Computed values

r2SCAN+rVV10 run on Nb3Sb2Te5 [#217] finished: net spin moment = 0.0 μB per atom
r2SCAN+U run on BaNiO2 [#129] finished: cell volume per atom = 15 Å^3/atom [expt.: BaNiO2 (Cmcm): volume = 15.66 Å³/atom (diffraction)]
DFT (PBEsol) run on NaCaHgAlS4 (10-1) surface [#7] finished: surface energy = 0.4 J/m2
hybrid DFT (HSE06) run on calcium carbide (CaC2) [#205] finished: cell volume per atom = 17 Å^3/atom [expt.: CaC2 (P-1): volume = 16.32 Å³/atom (diffraction)]
r2SCAN+U run on NiAu3O6 [#166] finished: max. atomic moment = 1.68 μ_B, magnetization = 0.07 T, energy change from FM to the most stable non-FM ordering = 1 meV per magnetic atom
r2SCAN+rVV10 run on Bi2SeS2 [Pnma], (100) surface finished: ionization potential = 5.7 eV
MPB, on r2SCAN with the gap of HSE06 run on NaGeB6 [Cmcm] finished: lower wavelength bound of a waveguide's anomalous-dispersion regime = 573 nm
DFT (PBEsol) run on Ta4O [I4/mmm], (100) surface finished: surface energy = 2.3 J/m2